First-principles data

With HSE06, we obtain for YScGaN3 (No. 156) (under uniaxial strain of -1% in the [11-20] direction) a calculated minimum direct energy gap of 2.831 eV. Calculations on MgZnTe2 (No. 160) with GW (G₀W₀@PBE) yield a calculated minimum direct energy gap of 2.415 eV. With RPBE, we obtain for antifluorite Na2S (Fm-3m) (+1.6% biaxial strain in the (001) plane, other dimensions held) a calculated minimum direct energy gap of 2.393 eV. Calculations on Pb2TiHfO6 (No. 99) with HSE06 yield a calculated minimum direct energy gap of 3.222 eV. Calculations on In5Ga3Se6S2 (No. 156) (under uniaxial strain of -1.6% in the [0001] direction) with PBE+D3(BJ) yield a calculated minimum direct energy gap of 0.410 eV. Calculations on PbSnAs2 (No. 160) with LDA (remark: doubtful: the gap is so narrow that the bands may be crossed or inverted) yield a calculated minimum direct energy gap of 0.248 eV. With GW (G₀W₀@PBE), we obtain for Sn2S3Se (No. 156) a calculated minimum direct energy gap of 1.660 eV. With r2SCAN, we obtain for CsLaNb2O7 (No. 123) (under uniaxial strain of +1% in the [100] direction) a calculated minimum direct energy gap of 2.304 eV. With rSCAN, we obtain for MgB2Br8 (No. 164) a calculated minimum direct energy gap of 2.487 eV. Calculations on boron phosphate (No. 1) (biaxially strained by -2% in the (001) plane) with HSE06@PBE yield a calculated minimum direct energy gap of 7.804 eV. With r2SCAN0, we obtain for epsilon-FeSi (P213) (at 16 GPa) (remark: doubtful: the step to a band edge, which was taken from another method's bands, may not hold here) a calculated minimum direct energy gap of 2.388 eV. In the lab, FeSi (P213) at ambient pressure shows a smallest direct gap of 0.08 eV (single crystal, 4.2 K, infrared reflectivity and THz spectroscopy). With rVV10, we obtain for Zr2S3Se (P3m1) a calculated minimum direct energy gap of 1.014 eV.